Computed values

Calculations on Li5NbO5 [C2/m] with GGA-PBEsol yield a calculated min. direct gap of 3.210 eV.

Calculations on ScY2LaO6 [R3] (-1% uniaxial strain along [11-20]) with AM05 yield a calculated min. direct gap of 4.491 eV.

Calculations on LaYTa2O8 [C2] with RPBE yield a calculated min. direct gap of 4.221 eV.

With WC, we obtain for cubic perovskite lead zirconate a calculated min. direct gap of 2.286 eV.

Calculations on VAlZn4O8 [P2/m] with HSE06 yield a calculated min. direct gap of 1.762 eV.

Calculations on an atomically thin sheet of Bi2Te3 (bismuth telluride) (-1% biaxial strain in its plane) with GGA-PBEsol yield a calculated min. direct gap of 1.250 eV.

Calculations on cubic strontium hafnate [Pm-3m] with GW (G0W0 from PBE) yield a calculated min. direct gap of 5.823 eV. Experimentally, SrHfO3 (Pnma) has a band gap of 6.1 eV (film, spectroscopic ellipsometry).

Calculations on LaBiAl2O6 [R32] with HSE06@PBE yield a calculated min. direct gap of 4.014 eV.

Calculations on BaNCTeCl [P2_1/m] (+2.4% biaxial strain in the (100) plane) with HSE06@PBE yield a calculated min. direct gap of 3.744 eV.

Calculations on HfO2 (hafnium oxide) [Pbcn] (at 6 GPa) with B3LYP yield a calculated min. direct gap of 6.897 eV. When HfO2 (monoclinic, P21/c) at ambient pressure is measured, the smallest direct gap is 5.61 eV (powder, 300 K, diffuse reflectance).

Calculations on Hf2ZrS4Se2 [P3m1] (+1% biaxial strain in the (0001) plane) with PBE0 yield a calculated min. direct gap of 2.754 eV.

With LDA, we obtain for AlGaN2 [R-3m] (at 3 GPa) a calculated min. direct gap of 2.916 eV.

With GGA-PBE, we obtain for SrMgF4 (strontium magnesium fluoride) [P4/mmm] a calculated min. direct gap of 5.889 eV.

Calculations on an atomically thin sheet of Sn2TiS6 with HSE03 yield a calculated min. direct gap of 1.648 eV.

With GGA-PBEsol, we obtain for ZnSO4 [F-43m] a calculated min. direct gap of 4.274 eV.

Calculations on Ruddlesden-Popper barium orthostannate [I4/mmm] (-2.4% biaxial strain in the (001) plane) with PBE0@PBE yield a calculated min. direct gap of 5.260 eV.

With rSCAN, we obtain for Sr2KAsI2 [P-6m2] a calculated min. direct gap of 1.350 eV.

With GGA-PBE, we obtain for an atomically thin sheet of GeBiSbSe4 (-1.2% biaxial strain in its plane) a calculated min. direct gap of 0.509 eV.

Calculations on In2Ga2SiO8 [C2/m] with PBE0@PBE yield a calculated min. direct gap of 4.300 eV.

Calculations on Cu2S (copper(I) sulfide) [Pn-3m] (-3% biaxial strain in the (001) plane) with GGA-PBEsol yield a calculated min. direct gap of 1.084 eV. Experimentally, Cu2S (γ) has a smallest direct gap of 1.7 eV (film, 300 K, transmission and reflection).

Calculations on NbTaK2O6 [P4/mmm] (at 5 GPa) with HSE06@PBE yield a calculated min. direct gap of 3.844 eV.

Calculations on CsCl (cesium chloride) [Pm-3m] (-1.5% biaxial strain in the (110) plane) with HSE06@PBE yield a calculated min. direct gap of 6.452 eV. Experimentally, unstrained CsCl (CsCl type, Pm-3m) has a band gap of 8.3 eV (mostly low-temperature values).

With GW (G0W0 from PBE), we obtain for Zn2Ca2S3Se [P3m1] a calculated min. direct gap of 2.637 eV.

With r²SCAN, we obtain for CdZnSSe [Pm] a calculated min. direct gap of 1.403 eV. When Cd0.5Zn0.5S0.5Se0.5 (wurtzite, P63mc) is measured, the band gap is 2.43 eV (film, 300 K, optical transmission).